Simulation summary

Compound; Space group; System; Theory; Remark; Result; observed
scheelite-type LuVO4; I41/a; Ag substituting for V, 1 in 4; DFT (PBEsol); -; "theoretical largest energy gap near the Fermi level 0.964 eV; theoretical occupied-unoccupied gap 0.511 eV"; LuVO4 (I41/amd): optical gap = 3.76 eV (at an unstated temperature, by optical absorption, on a single crystal)
RbSe; P31m; -; PBE0; -; "theoretical largest energy gap near the Fermi level 2.681 eV; theoretical occupied-unoccupied gap 2.681 eV"; -
ZrGeO4; #88; manganese on the germanium site, 25% Mn substitution; hybrid DFT (HSE06); -; "theoretical largest energy gap near the Fermi level 3.152 eV; theoretical occupied-unoccupied gap 3.152 eV; net spin magnetization integrated over the cell 3 μ_B; highest spin moment of any atom 2.650 μ_B"; -
Hg3ZnTe4; Amm2; neutral Zn vacancy, 32-atom cell; hybrid DFT (HSE06); -; "theoretical largest energy gap near the Fermi level 0.498 eV; theoretical occupied-unoccupied gap 0.000 eV"; -
SnGeSi2Se8; C2; -; r²SCAN+D3(BJ)-ATM; -; "theoretical largest energy gap near the Fermi level 1.865 eV; theoretical occupied-unoccupied gap 1.865 eV"; -
Mg2Cd3S3Se2; Cm; -; GW (G0W0 from r²SCAN); -; "theoretical largest energy gap near the Fermi level 2.086 eV; theoretical occupied-unoccupied gap 2.086 eV"; -
LuBiO4; #15; nitrogen on the oxygen site (3-fold site), on 1 of 16 sublattice sites; HSE12; doubtful: the result may have an error that comes from the set-up or the analysis; theoretical largest energy gap near the Fermi level 2.276 eV; -
LiSr3TaO6; #167; cadmium on the lithium site, on 1 of 4 sublattice sites; HSEsol; -; "theoretical largest energy gap near the Fermi level 3.630 eV; theoretical occupied-unoccupied gap 0.810 eV; net spin magnetization integrated over the cell 1 μ_B; highest spin moment of any atom 0.222 μ_B"; -
ScZn2BiO6; R3; neutral Sc vacancy, 40-atom cell; hybrid DFT (HSE06); -; "theoretical largest energy gap near the Fermi level 1.312 eV; theoretical occupied-unoccupied gap 0.323 eV; net spin magnetization integrated over the cell 3 μ_B; highest spin moment of any atom 0.469 μ_B"; -
Ba2MgAs2; Ibam; -; HISS; -; "theoretical largest energy gap near the Fermi level 1.476 eV; theoretical occupied-unoccupied gap 1.476 eV"; -
LiNbCoAl; #216; tantalum on the niobium site, on 1 of 16 sublattice sites; hybrid DFT (HSE06); -; "theoretical largest energy gap near the Fermi level 0.969 eV; theoretical occupied-unoccupied gap 0.969 eV"; -
CdIn2Se4; #141; -; DFT (r2SCAN); -; "theoretical largest energy gap near the Fermi level 0.742 eV; theoretical occupied-unoccupied gap 0.742 eV"; CdIn2Se4 (phase not stated): band gap = 1.55 eV (298 K)
Sn3Si5C2Ge6; #1; aluminum on the tin site (next to 1 C), on 1 of 6 sublattice sites; hybrid DFT (HSE06); -; "theoretical largest energy gap near the Fermi level 0.250 eV; theoretical occupied-unoccupied gap 0.000 eV"; -
InAl3P3As; #1; -; hybrid DFT (HSE06); -; "theoretical largest energy gap near the Fermi level 2.163 eV; theoretical occupied-unoccupied gap 2.163 eV"; -
CaCu2O4; #88; magnesium on the calcium site, on 1 of 4 sublattice sites; hybrid DFT (HSE06); -; "theoretical largest energy gap near the Fermi level 2.108 eV; theoretical occupied-unoccupied gap 2.108 eV"; -
In2AlAs3; #4; iron on the aluminum site, on 1 of 4 sublattice sites; evGW0@r²SCAN; -; "theoretical largest energy gap near the Fermi level 1.027 eV; theoretical occupied-unoccupied gap 1.027 eV"; -
Sr2PtH6; #64; -; DFT (LDA); -; "theoretical largest energy gap near the Fermi level 1.136 eV; theoretical occupied-unoccupied gap 1.136 eV"; -
BaAl2S4; #125; neutral missing aluminum atom (site 1 of 2), simulation box of 28 atoms; hybrid DFT (HSE06); -; "theoretical largest energy gap near the Fermi level 1.817 eV; theoretical occupied-unoccupied gap 1.024 eV; net spin magnetization integrated over the cell 1 μ_B; highest spin moment of any atom 0.318 μ_B"; undoped BaAl2S4 (cubic, Pa-3): band gap = 4.1 eV
Rb2AgAsS4; #2; -; hybrid DFT (HSE06); -; "theoretical largest energy gap near the Fermi level 2.728 eV; theoretical occupied-unoccupied gap 2.728 eV"; -
Ag2HgGeSSe3; Cm; Bi substituting for Ge, 1 in 4; hybrid DFT (HSE06); -; "theoretical largest energy gap near the Fermi level 0.463 eV; theoretical occupied-unoccupied gap 0.000 eV"; -
Cd2Zn4S3Se3; #156; -; DSH; -; "theoretical largest energy gap near the Fermi level 2.204 eV; theoretical occupied-unoccupied gap 2.204 eV"; -
trigonal Na3InCl6; -; sulfur on the chlorine site, on 1 of 24 sublattice sites; hybrid DFT (HSE06); -; "theoretical largest energy gap near the Fermi level 2.146 eV; theoretical occupied-unoccupied gap 2.146 eV; net spin magnetization integrated over the cell 1 μ_B; highest spin moment of any atom 0.704 μ_B"; -
CdSn2O2Br2; -; nitrogen on the oxygen site in a sheet, 10% N substitution; hybrid DFT (HSE06); -; "theoretical largest energy gap near the Fermi level 2.225 eV; theoretical occupied-unoccupied gap 0.965 eV; net spin magnetization integrated over the cell 1 μ_B; highest spin moment of any atom 0.254 μ_B"; -
InCrGaF6; C2; -; DD-r²SCANH; -; "theoretical largest energy gap near the Fermi level 5.843 eV; theoretical occupied-unoccupied gap 5.843 eV; highest spin moment of any atom 3.401 μ_B"; -